Calculated properties

* titanium vanadium indium carbide (TiVInC) (P6₃mc): hybrid DFT (HSE06) bulk modulus 148 GPa
* intermetallic CuAl (Pm3̄m), on the lattice of NiAl: EAM (force field) shear modulus (Hill average) 24.92 GPa, Young's modulus (Hill average) 67.08 GPa, elastic constant C11 77.82 GPa, elastic constant C12 70.01 GPa, elastic constant C44 65.51 GPa, Poisson's ratio (Hill average) 0.346 [observed: unstrained CuAl (C2/m): Young's modulus = 155 GPa]
* RbYBiH (R3m), on the lattice of RbInBiH: TASK (remark: doubtful) hole mass (harmonic mean over directions) 1.587 m_e
* intermetallic Co₄PdNi (P6̄m2): DFT (r2SCAN) formation energy 0.03 eV/atom
* intermetallic TaRu₂In (Fm3̄m), +2.25% shear strain between [110] and [001]: MACE-MPA-0 (machine-learned potential) energy relative to the unstrained cell 3.548 meV/atom, shear stress 3.138 GPa
* ZrSn3S7Te (P3m1), +1.6% uniaxial strain along [1-100]: rev-vdW-DF2 volume 24.2 Å³/atom
* 21R-SiC, +4.5% shear strain between [1-100] and [0001]: DFT (r2SCAN) electron effective mass 0.46 m_e [observed: unstrained SiC (alpha, wurtzite, P63mc): electron mass = 0.6 m_e (300 K)]
* calcium lead oxide (CaPb₂O₅) (P1̄): hybrid DFT (HSE06) (remark: doubtful: it includes the strain energy of another functional's geometry) formation energy -1.39 eV/atom
* magnesium mercury zinc sulfide (Mg₂HgZnS₄) (R3m), R3m order with 20% unlike pairs: DFT (PBEsol) volume 22.4 Å³/atom
* Ag₂AlFeCl₆I₂ (P1), no spin: DFT (r2SCAN) energy relative to the ferromagnetic start 2545 meV per Fe atom
* potassium silver hydride (K₃AgH₄) (Imm2): DFT (PBEsol) electron effective mass 0.69 m_e
* PtTa₂S₄Se₂ (C2/m): OFR2 calculated band gap 0.00 eV
* aluminum bismuth selenide (AlBiSe) (Cmc2₁): PET-OMat-S (machine-learned potential) (remark: without LO-TO splitting) highest zone-center phonon 369 cm-1
* Sn₄Ta₄TeSe₃ (I4mm), +2% biaxial strain in the (001) plane: TASK density of states within about 0.4 eV of the Fermi level 0.342 states/eV per atom
* MgGa2SiO6 (R3): HSE06+BSE median energy of the optical transitions 10.55 eV
* In₂Al₂Ga₂Te₅Se (Cm), +3% uniaxial strain along [010]: HSE06+D3 calculated band gap 1.48 eV
* indium aluminum phosphide (In₃AlP₄) (R3̄m), +1.5% uniaxial strain along [0001]: OFR2 (remark: doubtful) density of states within about 0.2 eV of the Fermi level 0.488 states/eV per atom
* cesium barium cadmium sulfide (Cs₂BaCd₂S₄) (C2/m): DFT (r2SCAN) electron effective mass 0.32 m_e
* sodium lithium zinc selenide (NaLiZnSe₂) (P3m1): hybrid DFT (HSE06) calculated band gap 2.21 eV
* Am₂O₂BrCl (P4mm), +3% biaxial strain in the (100) plane, other dimensions held: DFT (r2SCAN) (remark: doubtful) density of states within about 0.2 eV of the Fermi level 0.585 states/eV per atom, spin polarisation near the Fermi level 100 %
* lithium neodymium selenide (LiNdSe₂) (R3̄m): SevenNet-0 (machine-learned potential) volume 25.1 Å³/atom
* intermetallic RuNi₂Pt₂Pd (P4/mmm), -1% biaxial strain in the (001) plane: WC magnetic moment 0.22 μB/atom
* manganese iridium oxide (MnIrO₄) (Pmc2₁): MS-B86bl (remark: doubtful) calculated band gap 0.00 eV
* intermetallic LiNi₂Al (P4/mmm), on the lattice of MgNi2Al: DFT (r2SCAN) density of states within about 0.2 eV of the Fermi level 0.453 states/eV per atom, mean Fermi velocity 4.911 10⁵ m/s
* intermetallic UHg₂ (P6/mmm): DFT (r2SCAN) density of states within about 0.2 eV of the Fermi level 0.660 states/eV per atom, mean Fermi velocity 3.377 10⁵ m/s, spin polarisation near the Fermi level 47.23 %, largest spin moment on one atom 2.793 μB
* Mo2O3 (R-3c): hybrid DFT (HSE06) density of states within about 0.2 eV of the Fermi level 0.104 states/eV per atom
* intermetallic TiCuPt₃Al (Amm2): EAM (force field) (remark: doubtful: it relaxed to a cell whose proportions differ from the given one's by over 8%) volume 15.1 Å³/atom
* yttrium gallium oxide (Y₃GaO₆) (Cmc2₁): LMBJ electron effective mass 0.65 m_e
* intermetallic Pd₃Cd (Pm3̄m): LAK volume 17.4 Å³/atom
* MnFe3Ni12 (P4/mmm), -0.5% uniaxial strain along [110]: DFT (PBEsol) lattice constant a 3.487 Å, lattice constant c 14.01 Å, density 9.036 g/cm³, mean distance to the nearest neighbour 2.455 Å, shortest distance from Ni to its first shell of neighbours 2.449 Å, longest distance from Ni to its first shell of neighbours 2.496 Å
* Ti7Ni (Im-3m): DFT (PBEsol) volume 15.5 Å³/atom
* intermetallic Fe₃Pt₄Al (Pmmm): HISS density of states within about 0.2 eV of the Fermi level 0.278 states/eV per atom, spin polarisation near the Fermi level -29.27 %, largest spin moment on one atom 3.451 μB